DFT results

compound, symmetry, observed, theory, result
monoclinic LuAlF6, P2_1/c, -, DFT-r2SCAN, calculated Eg^dir 7.63 eV
chalcopyrite silver aluminum selenide, -, band gap 2.55 eV, DFT-HSE06, calculated Eg^dir 2.34 eV
K4BaBi2, R3m, -, DFT-r2SCAN, calculated Eg^dir 0.86 eV
RbTlCrO4, Pnma, -, DFT-HSE06, calculated Eg^dir 3.55 eV
BaBi2MgO6, R3, -, DFT-HSE06, calculated Eg^dir 3.30 eV; volumetric mass density 7.88 g cm⁻³; formation energy ΔEcp relative to the most competing phases 32 meV atom⁻¹
orthorhombic Zr2VO5(PO4), Aem2, -, DFT-PBEsol, calculated Eg^dir 3.12 eV
triclinic Sr3Ru(CN)4, P1, -, r2SCAN+rVV10, calculated Eg^dir 1.77 eV
monoclinic In2Nb3Br9, C2/m, -, DFT-HSE06, calculated Eg^dir 1.37 eV
monoclinic NaSrInO3, C2/m, -, DFT-HSE06, calculated Eg^dir 4.06 eV; volumetric mass density 5.53 g cm⁻³; formation energy ΔEcp relative to the most competing phases 44 meV atom⁻¹
monoclinic Ca(OH)I, C2/m, -, DFT-HSE06, calculated Eg^dir 5.09 eV
chalcopyrite lithium indium telluride, I-42d, band gap 1.46 eV (chalcopyrite), DFT-HSE06, calculated Eg^dir 2.31 eV; calculated electronic band gap Eg with SOC included 2.02 eV
tetragonal Th3Pt4Sb4, I-42m, -, r2SCAN+rVV10, calculated Eg^dir 0.73 eV
orthorhombic GaHfS4Cl, Pmmn, -, DFT-HSE06, calculated Eg^dir 1.73 eV
tetragonal LiYH2O, P4/mbm, -, DFT-HSE06, calculated Eg^dir 2.36 eV
trigonal Rb2TlCl3, P-3m1, -, DFT-HSE06, calculated Eg^dir 5.09 eV
YInSe2, R-3m, -, DFT-HSE06, calculated Eg^dir 2.06 eV